{"formula": "orthorhombic thallium oxychloride (TlOCl)", "sg": "Pmmn", "xc": "HSE06+D3(BJ)", "calculated minimum direct band gap [eV]": 2.344}
{"formula": "CuCNSe", "sg": "P63mc", "case": "on the lattice of CuCNS", "xc": "M08-HX", "calculated minimum direct band gap [eV]": 5.130}
{"formula": "trigonal PtSn2S5Se", "sg": "P3m1", "xc": "CAM-B3LYP", "calculated minimum direct band gap [eV]": 4.673}
{"formula": "MgZn4SSe4", "sg": "I-4m2", "xc": "DFT-LDA", "remark": "doubtful: the result may owe much to the strain of another method's geometry", "calculated minimum direct band gap [eV]": 1.359}
{"formula": "triclinic GaInTeS5", "sg": "P1", "xc": "HSE", "calculated minimum direct band gap [eV]": 3.071}
{"formula": "rhombohedral Pb3CdS3Se", "sg": "R3m", "case": "same cell size and shape as CdHg3S3Se", "xc": "HSE", "remark": "doubtful: a control may not isolate what it is meant to, or may not be quite as described", "calculated minimum direct band gap [eV]": 1.149}
{"formula": "rhombohedral SnMg4S4Te", "sg": "R3m", "xc": "HSE", "calculated minimum direct band gap [eV]": 2.310, "directionally averaged hole effective mass (harmonic mean) [m_e]": 0.457}
{"formula": "rhombohedral AlIn3ScN5", "sg": "R3m", "xc": "DSH", "calculated minimum direct band gap [eV]": 1.692}
{"formula": "trigonal PtSn2S4Se2", "sg": "P3m1", "case": "same cell size and shape as Ti2PtS4Se2", "xc": "HSEsol", "calculated minimum direct band gap [eV]": 1.840}
{"formula": "In3Ga4PAs6", "sg": "Cm", "xc": "AM05", "remark": "doubtful: the gap is so narrow that the bands may be crossed or inverted", "calculated minimum direct band gap [eV]": 0.076}
{"formula": "monoclinic GaLiSTe", "sg": "Cc", "xc": "RS-DDH", "calculated minimum direct band gap [eV]": 3.276}
{"formula": "rhombohedral Al4InP4As", "sg": "R3m", "case": "uniaxially strained by -1% along [1-100]", "xc": "HSE", "calculated minimum direct band gap [eV]": 2.785}
{"formula": "monoclinic mercury(II) molybdate (HgMoO4)", "sg": "C2/c", "xc": "GGA-PBEsol", "calculated minimum direct band gap [eV]": 2.419}
{"formula": "LaFCl2", "sg": "C2/c", "xc": "SCAN0", "calculated minimum direct band gap [eV]": 7.816}
{"formula": "orthorhombic HOF", "sg": "P2_12_12_1", "case": "pressurized to 2 GPa", "xc": "DD-RSH-CAM", "calculated minimum direct band gap [eV]": 11.71}
{"formula": "hexagonal K2SeS", "sg": "P6_3mc", "case": "under biaxial strain of +4.5% in the (0001) plane", "xc": "HSE", "calculated minimum direct band gap [eV]": 2.255}
{"formula": "cubic SnBi12O20", "sg": "I23", "xc": "HISS", "calculated minimum direct band gap [eV]": 4.639, "directionally averaged hole effective mass (harmonic mean) [m_e]": 0.954, "shear modulus (VRH average) [GPa]": 33.92, "E_Hill [GPa]": 86.30, "elastic constant C11 [GPa]": 134.2, "elastic constant C12 [GPa]": 27.66}
{"formula": "zircon lutetium orthovanadate", "case": "[001] axis strained by +2.4%, remaining dimensions unchanged", "xc": "DD-r2SCANH", "calculated minimum direct band gap [eV]": 5.375, "experiment": "LuVO4 (I41/amd): optical gap = 3.76 eV (at an unstated temperature, by optical absorption, on a single crystal)"}
{"formula": "rhombohedral AgCa2LiI6", "sg": "R3", "xc": "GGA-PBEsol", "calculated minimum direct band gap [eV]": 3.052}
{"formula": "rhombohedral Cd4MgS5", "sg": "R3m", "xc": "vdW-DF2", "calculated minimum direct band gap [eV]": 0.928}
{"formula": "rhombohedral AlSc3Mg2O8", "sg": "R-3m", "xc": "HISS", "calculated minimum direct band gap [eV]": 7.047}
{"formula": "beta-TaNO", "sg": "P2_1/c", "case": "under biaxial strain of -0.8% in the (010) plane", "xc": "r2SCAN+D3(BJ)-ATM+SOC", "calculated minimum direct band gap [eV]": 2.446, "experiment": "unstrained TaNO (P21/c): smallest direct gap = 2.67 eV (powder, optical)"}
{"formula": "hexagonal AuSrAs", "sg": "P6_3/mmc", "xc": "r2SCANh", "calculated minimum direct band gap [eV]": 0.213}
{"formula": "monoclinic Al2Ag2SSe3", "sg": "C2", "case": "uniaxially strained by +2.4% along [100]", "xc": "HSE12", "calculated minimum direct band gap [eV]": 2.799}
{"formula": "ZnGa4P4S", "sg": "R3m", "xc": "GGA-PBEsol", "calculated minimum direct band gap [eV]": 1.482}
{"formula": "orthorhombic ZnCdSeTe", "sg": "Pmm2", "case": "under biaxial strain of +2% in the (001) plane", "xc": "HSE", "calculated minimum direct band gap [eV]": 1.479}
{"formula": "orthorhombic lanthanum silver oxysulfide (LaAgOS)", "sg": "Cmme", "xc": "HISS+SOC", "calculated minimum direct band gap [eV]": 3.159}
{"formula": "ZrSn3S6Se2", "sg": "C2/m", "xc": "B3PW91", "calculated minimum direct band gap [eV]": 1.588}
{"formula": "Sr2CaSe3", "sg": "P-3m1", "case": "on the lattice of Sr2CaS3", "xc": "HSE", "calculated minimum direct band gap [eV]": 3.563}
{"formula": "tetragonal AlHg2CuS4", "sg": "I-4", "xc": "B3PW91", "calculated minimum direct band gap [eV]": 1.643}
{"formula": "monoclinic Zr3S3SeTe2", "sg": "Cm", "xc": "rVV10", "calculated minimum direct band gap [eV]": 0.407}
{"formula": "tetragonal ReK2RbO4", "sg": "I-4", "case": "pressurized to 15 GPa", "xc": "HISS", "calculated minimum direct band gap [eV]": 4.496}